DFT results

When AsSe (P21/c) at ambient pressure is measured, the volume is 26.61 Å³/atom (diffraction). According to rev-vdW-DF2, AsSe (C2/c) (at 4.5 GPa) has a cell volume per atom of 22.7 Å3/atom. At the PBEsol level, HfSb (P213) shows a cell volume per atom of 21.5 Å3/atom. According to r2SCAN, Cd2Al2SiGeO8F2 (C2) (-1.6% uniaxial strain along [010]) has a cell volume per atom of 10.9 Å3/atom. According to r2SCAN, monoclinic Ni3Pd2B2 (C2/m, No. 12) has a cell volume per atom of 10.3 Å3/atom. According to r²SCAN+D3(BJ), triclinic C10H12N2O8Te2 (P-1, No. 2) has a cell volume per atom of 10.7 Å3/atom. According to HSE06, rhombohedral BeCd6S3Te4 (R3m, No. 160) (pressure: 4 GPa) has a cell volume per atom of 27.1 Å3/atom. At the PET-OMAD-S (machine-learned potential) level, monoclinic Sn2Cu2Te3 (P21/c, No. 14) shows a cell volume per atom of 24.0 Å3/atom. Measurements on InP (F-43m) find a volume of 25.03 Å³/atom (diffraction). According to PET-MAD-S 1.6 (machine-learned potential), InP (Pm-3m) has a cell volume per atom of 19.8 Å3/atom. According to r2SCAN, Zr3TaV8 (R3m) has a cell volume per atom of 16.1 Å3/atom. At the mBEEF level, tetragonal Fe3Ta2Ti (P4/mmm, No. 123) (remark: doubtful) shows a cell volume per atom of 13.7 Å3/atom. At the SG4 level, monoclinic BaSbAs2 (C2/m, No. 12) (pressure: 4 GPa) shows a cell volume per atom of 25.9 Å3/atom. At the r2SCAN level, Co2ZrSi2 (I4/mmm) (-1.5% biaxial strain in the (100) plane) shows a cell volume per atom of 13.0 Å3/atom. According to GFN1-xTB (tight binding), rhombohedral IrNb7 (R-3m, No. 166) has a cell volume per atom of 18.2 Å3/atom. At the HSE06 level, tetragonal AgSr5 (P4/mmm, No. 123) shows a cell volume per atom of 47.7 Å3/atom. According to PBEsol, orthorhombic Ir3La4Ge (Pmm2, No. 25) (pressure: 3 GPa) has a cell volume per atom of 23.1 Å3/atom. When unstrained CsPbCl3 (Pm-3m) is measured, the volume is 35.22 Å³/atom (diffraction). At the r2SCAN level, cubic CsPbCl3 (Pm-3m) (+0.5% biaxial strain in the (001) plane) shows a cell volume per atom of 36.7 Å3/atom.